Simulation summary

[HSEsol] Hg3Se4Tl2 (C2/c): theoretical band gap = 1.7 eV; vs lab value: optical gap 1.57 eV (at an unstated temperature)
[optB86b-vdW] D022 Ni3V (I4/mmm): net moment = 0.0 μB/atom
[GGA-PBEsol] N2OSi2 (Cmc21): isotropic shear modulus = 92.6 GPa, isotropic Young's modulus = 223 GPa, isotropic Poisson's ratio = 0.203, elastic constant C11 = 296 GPa, elastic constant C12 = 72.6 GPa, elastic constant C13 = 46.9 GPa; vs lab value: shear modulus 92 GPa (ceramic, hot-pressed), Young's modulus 216.5 GPa (polycrystal, 100% dense, ultrasonic pulse-echo overlap and resonance), Poisson's ratio 0.2 (ceramic, extrapolated to zero porosity, MgO additive, ultrasonic phase comparison)
[MS2] hP12-B2W: volume = 9 Å³/atom; vs lab value: volume 8.91 Å³/atom (diffraction)
[BEEF-vdW] Al3U (Pm-3m): volume = 20 Å³/atom; vs lab value: volume 19.23 Å³/atom (diffraction)
[HSE06 hybrid DFT] B2 AuEr: lattice constant a = 3.554 Å; vs lab value: a = 3.527 Å (diffraction)
[r2SCAN+D3] D024 HfPd3: volume = 16 Å³/atom; vs lab value: volume 15.57 Å³/atom (diffraction)
[MS2] KO6Te2Y (Pnma): volume = 18 Å³/atom; vs lab value: volume 17.39 Å³/atom (298 K, diffraction)
[BEEF-vdW] NaCl-type PYb: spin moment of Yb = 0.00 μB; vs lab value: ordered moment 0.79 μB (for Yb)
[revPBE] 2-MnP4 (P-1): spin moment of Mn = 0.00 μB
[RPBE] Pb3O4 (P42/mbc): energy of formation = -0.9 eV/atom; vs lab value: formation enthalpy -718.4 kJ/mol (298.15 K)
[HSE06 hybrid DFT] demicheleite-(I) (BiIS), lattice parameters and atomic positions from r2SCAN+rVV10 (remark: it relaxed far from the starting structure): theoretical least direct gap = 2.50 eV; vs lab value: smallest direct gap 1.63 eV (room-temperature photoluminescence peak)